First-principles data

GGA-PBEsol run on NiAs-type CrTe(11-20) surface, 10.1 Å thick finished: mean nearest-neighbour distance = 2.688 Å, separation of the film's two opposite outermost atomic planes = 8.181 Å, shortest interatomic distance d_min = 2.642 Å
GGA-PBE run on ReSTe in F-43m finished: a = 10.18 Å, theoretical density = 8.705 g/cc, mean nearest-neighbour distance = 2.508 Å, shortest interatomic distance d_min = 2.347 Å [measured: a = 10.044 Å (296 K, diffraction)]
GGA-PBEsol run on α-Ta₂C in P-3m1, no. 164 finished: formation energy = -0.66 eV/atom [measured: formation enthalpy = -51 kcal/mol (298 K)]
GGA-PBE run on rhombohedral AlLiPI in R3m, no. 160, mercury atom occupying a lithium lattice site (HgLi), 1/7 substitution (remark: doubtful: it includes the strain energy of another functional's geometry) finished: substitution energy E_sub = 0.41 eV
GGA-PBEsol run on monoclinic Ni₃Sn₂Bi₂ intermetallic in C2/m, no. 12 finished: bulk modulus K = 100 GPa
GGA-PBE run on trigonal CdZn₂O₃ (cadmium zinc oxide) in P3m1, no. 156, neutral vacancy on the oxygen sublattice (VO) (next to 1 Cd and 3 Zn), 24-atom supercell finished: average nearest-neighbor outward relaxation at the defect site = -0.101 Å, largest host-atom relaxation distance = 0.405 Å
LDA run on MnFePt in P3m1, (11-20) surface, 5.1 Å film (remark: doubtful: the differences between the cells may be largely numerical noise or rounding) finished: DOS within ~0.2 eV of EF = 1.475 states/eV per atom
PET-OMAD-S (machine-learned potential) run on triclinic In₅AlP₆ (indium aluminum phosphide) in P1, no. 1, neutral aluminum-on-indium antisite defect (AlIn) (site 3 of 5), 24-atom host supercell, chemical potentials taken from the elemental phases finished: E_form = -0.69 eV
LDA run on rutile SnO2 in P42/mnm, (110) surface, 13.5 Å film finished: CBM depth below vacuum = 7.06 eV [measured: SnO2 (P42/mnm): electron affinity = 4.5 eV]
LDA run on HfCuGe in I4/mmm finished: DOS within ~0.2 eV of EF = 0.276 states/eV per atom
r²SCAN run on GaAl5As6 in Pmm2 finished: volume = 22.9 Å³/atom
LDA run on monoclinic Hf₂SSe₂Te in Pm, no. 6 (remark: doubtful) finished: DOS within ~0.2 eV of EF = 0.120 states/eV per atom
WC run on cubic Ba₆N₂AsP in Fm-3m, no. 225 finished: volume = 30.6 Å³/atom
r²SCAN run on C54 TiSi₂(001) surface, 12.8 Å thick finished: workfunction = 3.65 eV [measured: TiSi2 (Fddd): work function = 4 eV (approximate mid-value of reported values)]
GGA-PBEsol run on HfSnO4 in Cm finished: theoretical widest gap in the density of states around EF = 2.619 eV, theoretical ε(lowest unoccupied) − ε(highest occupied) = 2.619 eV
GGA-PBE run on InGaAsSb in Pm, neutral Sb vacancy (next to 1 Ga and 3 In), 32-atom cell finished: average nearest-neighbor outward relaxation at the defect site = -0.175 Å, largest host-atom relaxation distance = 0.643 Å
GGA-PBEsol run on monoclinic FeCoSi₄ (iron cobalt silicide) in C2/m, no. 12 finished: volume = 12.6 Å³/atom
MS2 run on rhombohedral Sc₂InGaO₆ (scandium indium gallium oxide) in R3, no. 146 (remark: doubtful: it includes the strain energy of another functional's geometry) finished: mixing enthalpy with respect to R32 ScInO₃ and R32 ScGaO₃ = -2.019 meV per atom
revPBE+D3(BJ) run on Bi₂STe₂, ultrathin sheet finished: ionization energy = 5.31 eV
GGA-PBEsol run on face-centered cubic Rh, neutral boron in an interstitial position (Bᵢ), 27-atom supercell finished: DOS within ~0.4 eV of EF = 1.319 states/eV per atom
GGA-PBEsol run on Cd2SSe in P3m1, neutral Cd vacancy (next to 3 S and 1 Se), 36-atom cell, from the pure elements finished: E_form = 3.62 eV
PET-OMat-S (machine-learned potential) run on trigonal AlInPSb in P3m1, no. 156 finished: formation energy = -0.15 eV/atom
SCAN run on rhombohedral AlInScYO₆ in R3, no. 146 finished: mixing enthalpy with respect to R3 Sc₂InAlO₆ and R3 Y₂InAlO₆ = 20.48 meV per atom
MACE-MPA-0 (machine-learned potential) run on orthorhombic YScInN₃ (yttrium scandium indium nitride) in Pmmm, no. 47 finished: bulk modulus K = 176 GPa
GGA-PBEsol run on HfSTe in P3m1, neutral S-on-Te antisite, 27-atom cell finished: DOS within ~0.4 eV of EF = 0.193 states/eV per atom
HSE run on zinc-blende ScN(110) surface in F-43m, no. 216, 8.6 Å thick finished: theoretical direct band gap = 2.661 eV [measured: bulk ScN (rock-salt, Fm-3m): smallest direct gap = 2.1 eV]
SevenNet-0 (machine-learned potential) run on cubic BaSrTi₂O₆ (barium strontium titanium oxide) in Fm-3m, no. 225 (remark: doubtful: the cell and its end members may not have kept one structure) finished: mixing enthalpy with respect to I4/mcm SrTiO₃ and I4/mcm BaTiO₃ = 8.181 meV per atom
r²SCAN run on scheelite-type NaO₄I(001) surface in I4₁/a, no. 88, 5.7 Å thick finished: theoretical bandgap = 3.14 eV
WC run on PbSb2O6-type SrSb₂O₆ finished: C44 = 41.09 GPa, ν_VRH = 0.303, speed of sound (longitudinal, polycrystalline) = 5.446 km/s, S-wave velocity of the polycrystalline material = 2.893 km/s, θD^el = 391.7 K
GGA-PBE run on Cu, slab cut parallel to the (111) plane, about 10 Å thick, with iridium in place of the outermost copper finished: DOS within ~0.2 eV of EF = 0.791 states/eV per atom
MS2 run on wurtzite AlP in P63mc, (10-10) surface, 10.0 Å film (remark: doubtful: it includes the strain energy of another functional's geometry) finished: γ_surf = 0.94 J/m2
r²SCAN run on Ba4Ta2O9 in P63/m, Ti substituting for Ta, 1 in 4 finished: net spin magnetic moment per cell = 1 Bohr magnetons, largest single-site spin moment (m_max) = 0.214 Bohr magnetons